ZnHgAl (space group P4/nmm) / HSE06 hybrid DFT / calculated electronic band gap: 0.0 eV
Ag2 Ga1 In1 Te4 (space group I-4), at 8 GPa / rev-vdW-DF2 / cell volume per atom: 29 Å³/atom
L10 TiGa (space group P4/mmm) / GGA-PBEsol / formation energy from the elements: -0.5 eV per atom
Ag2 Fe1 S4 Sn1 (space group Fmm2) / rev-vdW-DF2 (remark: doubtful: it includes the strain energy of another functional's geometry) / formation energy from the elements: -0.3 eV per atom; vs expt.: Ag2 Fe1 S4 Sn1 (I-42m): formation enthalpy -330.2 kJ/mol (298 K, solid-state EMF)
ordered Sc0.5In0.5N (space group P3m1) / PET-OMat-S (machine-learned potential) / modulus of rigidity (Hill average): 50.86 GPa / VRH Young's modulus: 134.8 GPa / C11: 212.9 GPa / C12: 105.0 GPa / C13: 91.21 GPa / C33: 166.9 GPa
Ga4 Ge1 S2 Si1 (space group I-4) / GGA-PBEsol (remark: doubtful) / mh* (harmonic average over directions): 0.285 mₑ
Br4 Cl1 I1 La2 (space group Amm2) / GGA-PBEsol / cell volume per atom: 32 Å³/atom
Ir1 Pt2 Ti1 (space group P4/mmm) / HSEsol / calculated electronic band gap: 0.0 eV
As1 Cu3 Se4 (space group I-42m) / r2SCAN+D4 / cell volume per atom: 21 Å³/atom
Al4 As1 In1 Sb4 (space group R3m), -0.75% uniaxial strain along [11-20] / r2SCAN meta-GGA / strain energy Es: 0.424 meV/atom / uniaxial tensile stress (negative in compression): -0.625 GPa
NaLiTeO4 (space group I-4), +2.4% uniaxial strain along [110], other dimensions held / HSE06 hybrid DFT / calculated smallest direct gap: 4.985 eV / strain energy Es: 1.326 meV/atom / uniaxial tensile stress (negative in compression): 1.063 GPa
Co1 Ru1 Sc1 Zr1 (space group P4mm), +2.4% biaxial strain in the (100) plane, other dimensions held / PET-OMat-S (machine-learned potential) / lowest Γ-point phonon frequency excluding acoustic modes (imaginary reported as negative): 111.1 1/cm
chalcopyrite AIS (space group I-42d) / TM / cell volume per atom: 24 Å³/atom; vs expt.: volume 24.16 Å³/atom (diffraction)
C1 Mo2 N2 Zr1 (space group P3m1) / OFR2 / cell volume per atom: 11 Å³/atom
In1 Zn1 (space group Fd-3m) / r2SCAN meta-GGA / volumetric mass density: 7.106 g/cc / mean nearest-neighbor separation: 3.013 angstrom / unit-cell parameter a: 6.958 angstrom / avg. NN distance at the Zn site (8 neighbors): 3.013 angstrom
Y3PdIn2 (space group P-3m1) / PET-OMAD-S (machine-learned potential) / compression modulus: 69 GPa